Calculated properties

PET-OMAD-S (machine-learned potential) predicts that ordered Sc0.5Al0.5N in P3m1 ((0001) plane strained biaxially by +1.2%) has a mean lattice thermal conductivity at 300 K of 64.09 W/(m K), a lattice thermal conductivity across the c axis at 300 K of 65.77 W/(m K), a lattice thermal conductivity along the c axis at 300 K of 60.73 W/(m K) and a mean lattice thermal conductivity at 300 K with a single isotope of each element of 64.12 W/(m K).

As measured, unstrained Li (Im-3m) has a resistivity of 8.55 μΩ cm (DC). As measured, unstrained Li (bcc, Im-3m) has a resistivity of 8.55 μΩ cm (273 K). As measured, unstrained Li (phase not stated) has an electron–phonon coupling constant of 0.41 (empirical, from tunnelling, Tc and specific heat). r2SCAN meta-GGA gives Li in Im-3m (-0.75% biaxial strain in the (111) plane) a resistivity from phonons at 300 K (in the basal plane) of 9.893 μΩ cm, a resistivity from phonons at 300 K (along c) of 10.20 μΩ cm, an electron-phonon coupling constant λ of 0.440 and an electrons' mean free path at 300 K of 12.82 nm.

Experimentally, BP (F-43m) has a smallest direct gap of 4.25 eV (film, photo- and electroreflectance). HSE06@PBE gives zincblende BP in F-43m (-1% [111] uniaxial strain) a computed smallest direct gap of 4.204 eV.

DFT (PBEsol) gives Al2CGe in P6_3/mmc (remark: without LO-TO splitting) a highest zone-center phonon frequency of 605 cm-1.

r2SCAN meta-GGA predicts that fluorite-type PtGa2 has a lowest optical phonon at the zone centre (negative if imaginary) of 164.7 cm⁻¹.

Experiment gives LaTe (Fm-3m) a resistivity of 50 μΩ cm (NaCl type). r2SCAN meta-GGA gives NaCl-type LaTe a phonon-limited resistivity at 300 K of 30.3 μΩ cm.

DFT (PBEsol) gives YSi2 in P6/mmm a density of states within about 0.2 eV of the Fermi level of 0.599 states/eV per atom, a mean Fermi velocity of 6.759 10⁵ m/s, a Drude plasma energy (mean over directions) of 6.850 eV, a Drude plasma energy (in the basal plane) of 7.443 eV, a Drude plasma energy (along c) of 5.477 eV and a resistivity times mean free path, ρλ (mean over directions) of 7.810 10⁻¹⁶ Ω m².

SevenNet-l3i5 (machine-learned potential) predicts that TiNbAlC in P-6m2 has an elastic constant C44 of 70.43 GPa, a Poisson's ratio (Hill average) of 0.302, a longitudinal speed of sound in a polycrystal of 6.835 km/s, a transverse speed of sound in a polycrystal of 3.639 km/s and an elastic Debye temperature of 498.0 K.